Simulation summary

crystal	space group	system	functional	remark	result	measured
LiAg3O2	Ibam, No. 72	-	DFT-PBE	-	volume 14.5 Å³ per atom	volume = 14.10 Å³/atom (diffraction)
orthorhombic SrZrO3	Pnma, No. 62	F_O (site 2 of 2), 4.17% F doping	DFT-PBE	doubtful	net spin moment of the cell 0.374 μB; largest spin moment on one atom 0.025 μB	-
Zr3Ta2C5	C2/m	-	DFT-r2SCAN	-	lattice constant a 5.629 Å; lattice constant b 3.250 Å; lattice constant c 13.46 Å	-
ordered Ta0.5Nb0.5Al3	C2/m, No. 12	(010)-oriented surface, 9.6 Å thick film	DFT-PBEsol	-	surface energy 2.18 J/m²	-
In5SiGa2Te2Se6	P3m1, No. 156	near configuration	r2SCAN+D3(BJ)	-	computed gap between filled and empty levels 0.026 eV	-
TiWCr2C2	P4mm, No. 99	-	DFT-PBEsol	-	bulk modulus 291 GPa	-
In4S3Te3	Cm	-	PBE+D3(BJ)	-	mean spacing of the layers 9.484 Å	-
ordered Mg0.5Zn0.5Te	Pmn2_1, No. 31	(100)-oriented surface, 4.5 Å thick film	PW91	-	surface energy 0.26 J/m²	-
MoO2Br2	Cc, No. 9	sheet, 1L nanosheet	vdW-DF2	-	hole mass (harmonic mean over directions) 1.184 m_e	-
ordered W0.5Mo0.5	Cmmm, No. 65	(100)-oriented surface, 11.0 Å thick film	DFT-PBE	-	density of states within about 0.2 eV of the Fermi level 0.892 states/eV per atom	-
HfZr2Ti2N5	R3m, No. 160	-	SevenNet-l3i5 (machine-learned potential)	-	shear modulus (Hill average) 129.6 GPa; Young's modulus (Hill average) 332.7 GPa; elastic constant C11 416.2 GPa; elastic constant C12 174.9 GPa; elastic constant C13 182.2 GPa; elastic constant C33 395.7 GPa	-
NbSi2C3	P3m1, No. 156	(11-20)-oriented surface, 9.4 Å thick film	DFT-r2SCAN	-	density of states within about 0.2 eV of the Fermi level 0.184 states/eV per atom	-
hawleyite (CdS)	-	(110)-oriented surface, 8.4 Å thick film	HSE06@PBE	-	computed smallest direct gap 2.489 eV	bulk CdS (sphalerite, F-43m): band gap = 2.42 eV (298 K)
CaBe2As2	P-3m1, No. 164	(11-20)-oriented surface, 5.8 Å thick film	WC	-	electron affinity 3.11 eV	-
Zr3WRu2Si3	Amm2, No. 38	(010)-oriented surface, 17.8 Å thick film	PET-OMAD-S (machine-learned potential)	-	surface energy 2.53 J/m²	-
InGaSeTe	R3m	-	PBE+D3(BJ)	-	volume 29.4 Å³ per atom	-
wurtzite AlN	P63mc	C substituting for N, 1 in 18	PW91	doubtful	net spin moment of the cell 1 μB	-
ZnCdC2O6	R-3, No. 148	-	DFT-PBE	-	lattice constant a 4.858 Å; lattice constant c 15.96 Å	-
InGa3P2Sb2	Fmm2, No. 42	-	DFT-PBEsol	-	mean distance from In to its 4 nearest neighbours 2.665 Å	-
cristobalite-like BPO4	-	neutral V_O, calculated in a cell of 30 atoms	DFT-r2SCAN	-	mean outward shift of the defect site's first shell of neighbours -0.259 Å; largest shift of a host atom 0.513 Å	-
L12 Pd3Pt	-	neutral Pt_Pd, 32-atom simulation cell, Pd-rich chemical potentials	vdW-DF-cx	doubtful: it includes the strain energy of another functional's geometry	formation energy 0.04 eV	-
Sr5CdO6	Pmmm, No. 47	neutral V_Sr (site 3 of 3), calculated in a cell of 24 atoms	DFT-PBEsol	-	net spin moment of the cell 1.996 μB; largest spin moment on one atom 0.218 μB	-
RbF	Fm-3m, No. 225	(001)-oriented surface, 13.7 Å thick film	DFT (LDA)	-	electron affinity 0.91 eV	-
ordered GaTe0.75S0.25	P3m1, No. 156	Ge_Ga (site 1 of 4), -2% (0001) epitaxial strain, dopant fraction 1/16	DFT (LDA)	doubtful	net spin moment of the cell 0.000 μB; largest spin moment on one atom 0.000 μB	-
3C-SiC	F-43m, No. 216	(110)-oriented surface, 4.6 Å thick hydrogen-passivated film	PBE0@PBE	-	ionization energy 6.23 eV	-
ordered AlTe0.5Se0.5	R3m, No. 160	-	PBEsol+D3(BJ)	doubtful: it includes the strain energy of another functional's geometry	formation energy -0.37 eV per atom	-
VNbO4	I-4m2, No. 119	(100)-oriented surface, 5.8 Å thick film	DFT-PBEsol	-	magnetic moment 0.24 μB per atom	-
La3Pt2	R-3, No. 148	-	DFT-r2SCAN	-	volume 27.9 Å³ per atom	-
Ta2TiC3	Immm	(001) surface, 4.7 Å film	DFT-PBE	-	surface energy 3.82 J/m²	-
Na3HF2	C2/m, No. 12	-	DFT (LDA)	doubtful	hole mass (harmonic mean over directions) 2.359 m_e	-
cubic InN	-	(110)-oriented surface, 3.5 Å thick film	BLYP	-	electron affinity 4.01 eV	InN (P63mc): electron affinity = 5.8 eV (approximate value)
VO2(R)	-	(001)-oriented surface, 4.2 Å thick film	AM05	doubtful: it includes the strain energy of another functional's geometry	surface energy 1.49 J/m²	-